Computed values

Q: What does LDA give for CuRh2Ti (P4/mmm)?
A: The volume per atom is 13 Å³/atom.

Q: What does PBEsol give for BeHgZn3S3Te2 (Cm)?
A: The directionally averaged hole effective mass (harmonic mean) is 0.378 m_e, the G_VRH is 28.42 GPa, the Hill Young's modulus EH is 74.18 GPa, the Poisson's ratio νH in the Hill approximation is 0.305 and the speed of sound (longitudinal, polycrystalline) is 4.239 km s⁻¹.

Q: What does HSE06 give for NiSi2 (Fm-3m) (remark: without LO-TO splitting)?
A: The highest Γ-point phonon frequency is 334 cm⁻¹.

Task: estimate the MACE-MPA-0 (machine-learned potential) result for NaICl2 (C2/c) (ε_biax = +2% in the (001) plane).
Answer: volume per atom 34 Å³/atom

Q: What does LDA (VWN) give for ZrTi2B2 (I4/mmm)?
A: The DOS near EF (about ±0.2 eV) is 0.803 states/eV per atom.

Task: estimate the HSE06 result for AgCeGe (P63mc).
Answer: theoretical energy band gap 0.0 eV

Q: What does r²SCAN give for Pd2W (I4/mmm)?
A: The theoretical energy band gap is 0.0 eV.

Q: What does PBEsol give for LaCu2Al (R-3m)?
A: The volume per atom is 19 Å³/atom.

Q: What does PBEsol give for alpha-titanium (P63/mmc)?
A: The single-crystal elastic constant C33 is 200.1 GPa, the single-crystal elastic constant C44 is 41.86 GPa, the Poisson's ratio νH in the Hill approximation is 0.332, the speed of sound (longitudinal, polycrystalline) is 6.133 km s⁻¹, the isotropic aggregate VS is 3.077 km s⁻¹ and the Debye temperature derived from elastic moduli is 402.6 K.
Experimentally, it has a C33 of 181 GPa (hcp), a C44 of 46.7 GPa (single crystal, 300 K), a Poisson's ratio of 0.32 (298 K), a longitudinal speed of sound of 6000 m/s (mean value), a transverse speed of sound of 3.125 km/s (polycrystal, 295 K) and a Debye temperature of 425 K (calorimetric, low-temperature specific heat).

Q: What does rigid-ion Morse (force field) give for tin dioxide (SnO2) (C2/m)?
A: The volume per atom is 13 Å³/atom.
In the lab, SnO2 (P42/mnm) shows a volume of 11.92 Å³/atom (diffraction).

Q: What does r²SCAN give for Ru3MoSi2 (P4/mmm)?
A: The DOS near EF (about ±0.2 eV) is 0.351 states/eV per atom, the free-carrier plasma energy averaged over all directions is 5.725 eV, the unscreened plasma energy in the basal plane is 6.588 eV, the c-axis Drude plasma frequency is 3.396 eV, the orientationally averaged ρλ figure of merit is 10.89 10⁻¹⁶ Ω m² and the basal-plane resistivity scaling figure of merit (ρ0λ) is 8.130 10⁻¹⁶ Ω m².

Task: estimate the HSE06 result for Hg3MgS2Se2 (R-3m) (using the MgPb3S2Se2 cell parameters).
Answer: theoretical energy band gap 0.0 eV

Task: estimate the r²SCAN+rVV10 result for Ga2Cu2YMg (P-3m1) (using the MgYIr2Ga2 cell parameters).
Answer: DOS near EF (about ±0.2 eV) 0.473 states/eV per atom

Q: What does B1WC give for Ba2ZrGeO6 (P4/mmm)?
A: The theoretical min. direct gap is 3.546 eV.

Task: estimate the r²SCAN result for Ag2RbFrTe2 (P-3m1) (at p = 4.5 GPa) (remark: without LO-TO splitting).
Answer: highest Γ-point phonon frequency 158 cm⁻¹

Task: estimate the mTASK result for InAl2As2Bi (P3m1).
Answer: electron effective mass m* 0.08 m_e

Q: What does PET-MAD-S 1.6 (machine-learned potential) give for InCa2KCl6 (R3) (remark: without LO-TO splitting)?
A: The highest Γ-point phonon frequency is 257 cm⁻¹.

Q: What does PET-MAD-S 1.6 (machine-learned potential) give for BaMgOPo (P63mc)?
A: The volume per atom is 28 Å³/atom.

Q: What does HSE06 give for SrCu3 (R-3m)?
A: The formation energy per atom is -0.1 eV atom⁻¹.

Q: What does optB88-vdW give for silicon phosphide (SiP) (P-3m1)?
A: The volume per atom is 21 Å³/atom.
Measurements on SiP (Cmc21) find a volume of 20.64 Å³/atom (293 K, diffraction).

Q: What does HSE03 give for NiAs-type SnCu (P63/mmc) (remark: without LO-TO splitting)?
A: The highest Γ-point phonon frequency is 223 cm⁻¹.

Task: estimate the GW (G0W0@HSE06) result for MgIn2SnAs4 (I-42m).
Answer: theoretical energy band gap 1.0 eV

Q: What does HSE06 give for AuCs2Cl (Cmcm) (ε_biax = -1.2% in the (001) plane)?
A: The longest center-to-vertex distance in the Cs coordination polyhedron is 3.657 Å and the out-of-plane strain ε⊥ for the (001) orientation is 1.149 %.

Q: What does MACE-MPA-0 (machine-learned potential) give for Ti4C3N (Cmmm)?
A: The volume per atom is 10 Å³/atom.

Q: What does PBEsol give for Ga6N2P3As (P3m1)?
A: The DOS near EF (about ±0.4 eV) is 0.066 states/eV per atom.

Q: What does PET-OMat-S (machine-learned potential) give for Mo2V3 (R-3m) (under uniaxial strain of -2.25% in the [0001] direction)?
A: The softest optical mode frequency at q = 0 (negative if unstable) is 199.1 cm⁻¹.

Task: estimate the PBEsol+SOC result for CuAgTi (I4mm).
Answer: total magnetic moment per atom 0.1 μ_B/atom

Q: What does HSE03 give for Sb4Se4Br3Cl (P3m1)?
A: The theoretical energy band gap is 1.3 eV.

Q: What does r²SCAN give for SnCu2Ag (Ama2)?
A: The DOS near EF (about ±0.2 eV) is 0.254 states/eV per atom.

Task: estimate the r²SCAN result for Cu2MgSiTe3Se (Cm).
Answer: theoretical energy band gap 1.0 eV

Q: What does PBEsol give for MgSiPBi (I212121)?
A: The volume per atom is 26 Å³/atom.

Task: estimate the PBEsol result for RuMnP4 (P2/m).
Answer: speed of sound (longitudinal, polycrystalline) 7.922 km s⁻¹, isotropic aggregate VS 4.775 km s⁻¹ and Debye temperature derived from elastic moduli 658.2 K